SrCdBiF (space group P4/nmm) (+2% strain along the [110] axis, no transverse cell relaxation) was studied in DFT (PBEsol), where its softest optical mode frequency at q = 0 (negative if unstable) equals 33.27 cm-1.
Hf3Sn (space group P63/mmc) was studied in vdW-DF3-opt1, where its D(E) averaged from about 0.2 eV below to about 0.2 eV above EF equals 0.751 states/eV per atom.
Within r2SCAN meta-GGA, PbGeSeTe (space group R3m) (at the lattice parameters of PbSnSeTe) is found to have a calculated E_gap of 1.10 eV.
Within MS1, rhombohedral perovskite BiAlO3 is found to have a cell volume per atom of 11.2 A^3/atom.
Within r2SCAN meta-GGA, TiRhPdCu (space group Pmmm) (at the lattice parameters of ZrRhPdCu) is found to have a D(E) averaged from about 0.2 eV below to about 0.2 eV above EF of 0.314 states/eV per atom and a Fermi-surface average of vF of 3.009 10⁵ m/s.
La2PdAgGe2 (space group P-6m2) was studied in MS-B86bl, where its D(E) averaged from about 0.2 eV below to about 0.2 eV above EF equals 0.591 states/eV per atom.
Within HSE06+D3(BJ), ZrS2 (space group R-3m) is found to have a calculated E_gap of 1.46 eV. In experiments on ZrS2 (1T octahedral layered, P-3m1), the band gap is 1.68 eV.
YAlO2S (space group P4mm) was studied in SevenNet-l3i5+D3(BJ) (machine-learned potential) (remark: without LO-TO splitting), where its highest Γ-point phonon frequency equals 639 cm-1.